First-principles data

We ran r2SCAN on AgInSe2 [P21] and found that its volume is 28 Å³/atom. In experiments on AgInSe2 (I-42d), the volume is 27.00 Å³/atom (diffraction).
When Ca2PdO4 [Fd-3m] is calculated with MACE-MPA-0 (machine-learned potential), the volume is 15 Å³/atom.
We ran SevenNet-l3i5 (machine-learned potential) on FePd3 [R-3m] and found that its volume is 15 Å³/atom.
When NbMo2CrN2 [P4mm] is calculated with SevenNet-l3i5 (machine-learned potential) (remark: doubtful: it relaxed to a cell whose proportions differ from the given one's by over 8%), the volume is 12 Å³/atom.
When Cu2ZnGeS2Te2 [Fmm2] is calculated with r2SCAN-L, the volume is 23 Å³/atom.
When Sc3RuCoAl2Ga2 [Pm] is calculated with r2SCAN, the volume is 17 Å³/atom.
When Sr3CaZn4O8 [Pm] is calculated with PBEsol, the volume is 13 Å³/atom.
We ran EAM (force field) on Pt2PdCu3 [P4/mmm] and found that its volume is 13 Å³/atom.
We ran r2SCAN on Ta2CN [P-6m2] and found that its volume is 11 Å³/atom.
When NaBeP [P4/nmm] is calculated with r2SCAN, the volume is 16 Å³/atom.
We ran MACE-MPA-0 (machine-learned potential) on TiPd2 [I4/mmm] and found that its volume is 16 Å³/atom.
When Pt2PTe3 [P-3m1] is calculated with MACE-MPA-0 (machine-learned potential), the volume is 25 Å³/atom.
When AgAuSnTiTe4 [C2] is calculated with PBEsol, the volume is 32 Å³/atom.
We ran HISS on Cu2Al3 [Fmmm] and found that its volume is 14 Å³/atom.
When InGa6PN3Sb3 [Cm] is calculated with r2SCAN, the volume is 19 Å³/atom.
We ran r2SCAN on RbCdInCl6 [P312] and found that its volume is 32 Å³/atom.
We ran r2SCAN+rVV10 on CdZrF6 [Fm-3m] and found that its volume is 19 Å³/atom.
When La3Pd [Pnma] is calculated with PBEsol, the volume is 30 Å³/atom.
When SiSe [Cmc21] is calculated with vdW-DF-cx, the volume is 24 Å³/atom.
We ran rev-vdW-DF2 on GaAlSeS [P3m1] and found that its volume is 23 Å³/atom.
We ran PBEsol on MgCu2SiS3Se [Cm] and found that its volume is 19 Å³/atom.
When Pt8Sb [I4/mmm] is calculated with SevenNet-0 (machine-learned potential), the volume is 16 Å³/atom.
When Ag3Hg2In3Te6Se2 [P1] is calculated with HISS, the volume is 32 Å³/atom.
We ran r2SCAN+D3(BJ) on Ba2CaUO6 [P21/c] and found that its volume is 16 Å³/atom.
We ran PBEsol on Mg3WN4 [C2/m] and found that its volume is 12 Å³/atom.
When Y12SiGeTe6Se4 [C2/m] is calculated with HSE06, the volume is 27 Å³/atom.
When alpha-ZrI2 is calculated with r2SCAN+D3(BJ), the volume is 32 Å³/atom. In the lab, it shows a volume of 31.61 Å³/atom (diffraction).
We ran MS2 on In3GaAs2Sb2 [Amm2] and found that its volume is 30 Å³/atom.
We ran HSE06 on HgZn4S3Se2 [Imm2] and found that its volume is 22 Å³/atom.
We ran HSE06 on Ni5In2Sn [Cmmm] and found that its volume is 14 Å³/atom.
We ran PBEsol on Ba2TeSe [P4/mmm] and found that its volume is 33 Å³/atom.
When ZrTiTaGe2 [Cmmm] is calculated with HSE06, the volume is 17 Å³/atom.